{"compound": "LiInTe2 (lithium indium telluride)", "space_group": "R3m", "method": "DFT-r2SCAN", "electron effective mass [m0]": 0.11}
{"compound": "MgCdInGa3O8", "space_group": "R3m", "method": "SevenNet-l3i5 (machine-learned potential)", "K0 [GPa]": 150}
{"compound": "NaMnO2 (sodium manganese dioxide)", "space_group": "P-1", "system": "-3.6% biaxial strain in the (001) plane, other dimensions held", "method": "DFT-PBEsol", "magnetic moment [μB per atom]": 0.00}
{"compound": "TaMoO4", "space_group": "P21/c", "method": "DFT-r2SCAN", "computed band-gap energy [eV]": 0.00}
{"compound": "Cu2O (cuprous oxide)", "space_group": "Pn-3m", "system": "-1.5% biaxial strain in the (001) plane", "method": "rigid-ion Morse (force field)", "E_strain [meV atom⁻¹]": -0.440, "average of the two in-plane principal stresses (tension taken as positive) [GPa]": 0.346}
{"compound": "Ti5C2N3", "space_group": "I4/mmm", "system": "+3% uniaxial strain along [001]", "method": "GFN1-xTB (tight binding)", "E_strain [meV atom⁻¹]": 8.343, "uniaxial stress σ (positive in tension) [GPa]": 8.865}
{"compound": "ScGa2AlO6", "space_group": "R3", "method": "MACE-MPA-0 (machine-learned potential)", "C44 [GPa]": 77.92, "Poisson's ratio (Voigt–Reuss–Hill average)": 0.306, "aggregate compressional wave velocity VP [km/s]": 7.782, "polycrystalline transverse sound velocity [km/s]": 4.113, "Debye characteristic temperature from elastic data [K]": 632.3}
{"compound": "C14 SrMg2", "space_group": "P63/mmc", "system": "on the lattice of BaMg2", "method": "DFT (LDA)", "mean nearest-neighbour (NN) spacing [Å]": 3.349, "mean distance d_avg of the 16 nearest atoms from the Sr site [Å]": 3.794}
{"compound": "Li2Zn2GaSb", "space_group": "Pm", "system": "-2.4% biaxial strain in the (001) plane", "method": "DFT-PBE", "atomic volume [A^3/atom]": 17.9}
{"compound": "NbVO5", "space_group": "Cm", "system": "+1.6% biaxial strain in the (001) plane", "method": "DFT (LDA)", "harmonic mean of the directional hole effective masses [m0]": 2.089}
{"compound": "CoPd", "space_group": "R-3m", "method": "DFT-PBEsol", "atomic volume [A^3/atom]": 12.8}
{"compound": "rhombohedral lithium niobate", "space_group": "R3c", "system": "+0.8% uniaxial strain along [11-20]", "experiment": "unstrained LiNbO3 (R3c): smallest direct gap 4.12 eV (optical absorption)", "method": "DFT-HSE06", "computed direct band gap [eV]": 4.881}